Computed values

Task: estimate the HSE06 result for elpasolite AlNaRb2F6 (Fm-3m, no. 225).
Answer: calculated band gap Eg 9.46 eV

Task: estimate the r²SCAN+rVV10 result for BeNiHfS4 (P3m1).
Answer: formation energy from the elements -1.24 eV per atom

Task: estimate the r2SCAN result for orthorhombic SnScF7 (Imma, no. 74).
Answer: density ρ 3.30 g cm⁻³, energy above the convex hull of competing phases 47 meV per atom and cohesive energy Ec 4.83 eV per atom

Q: What does r²SCAN+rVV10 give for orthorhombic MoBiO4 (Cmcm, no. 63)?
A: The energy above the convex hull of competing phases is 14 meV per atom and the DOS at EF is 0.19 per eV per atom.

Task: estimate the r²SCANh result for orthorhombic Nb2TaN5 (Cmcm, no. 63).
Answer: calculated smallest direct band-gap energy Eg,dir 2.04 eV, calculated Eg^SOC 1.77 eV, density ρ 7.11 g cm⁻³ and energy above the convex hull of competing phases -3 meV per atom

Q: What does r2SCAN give for the (021) surface of BiPO4 (Cmcm)?
A: The E_vac − E_VBM is 6.91 eV.

Q: What does r²SCAN+rVV10 give for monoclinic AuCdCF6 (P21, no. 4) (no spin)?
A: The average volume per atom is 13.6 A^3/atom.

Task: estimate the r2SCAN result for Ba2SrAl2N4 (Pnn2).
Answer: magnetic moment per atom 0.00 Bohr magnetons per atom

Q: What does r²SCAN+U give for rhombohedral NiBF6 (R-3m, no. 166)?
A: The magnetic moment per atom is 0.00 Bohr magnetons per atom.

Task: estimate the r2SCAN result for monoclinic LaKSi (P21/m, no. 11).
Answer: density ρ 2.69 g cm⁻³, energy above the convex hull of competing phases 82 meV per atom, cohesive energy Ec 3.61 eV per atom and DOS at EF 0.54 per eV per atom

Q: What does r²SCAN+rVV10 give for monoclinic potassium yttrium pyrophosphate (P21/c, no. 14)?
A: The magnetic moment per atom is 0.00 Bohr magnetons per atom.

Q: What does r2SCAN give for orthorhombic dicalcium silicate (Pbcm, no. 57)?
A: The average volume per atom is 13.1 A^3/atom.
As measured, Ca2SiO4 (P21/c) has a volume of 12.33 Å³/atom (diffraction).

Q: What does r2SCAN give for triclinic Hf2GaO4 (P1, no. 1)?
A: The density ρ is 9.17 g cm⁻³, the energy above the convex hull of competing phases is 95 meV per atom, the cohesive energy Ec is 7.01 eV per atom and the DOS at EF is 0.05 per eV per atom.

Q: What does r2SCAN give for a (010)-oriented monoclinic TiZr2N2 surface (C2/m, no. 12)?
A: The work function φ is 3.37 eV.

Q: What does r²SCAN+rVV10 give for orthorhombic Zn2S3 (C2221, no. 20)?
A: The average volume per atom is 21.5 A^3/atom.

Task: estimate the HSEsol result for monoclinic Li4SeS4 (C2/m, no. 12).
Answer: formation energy from the elements -0.86 eV per atom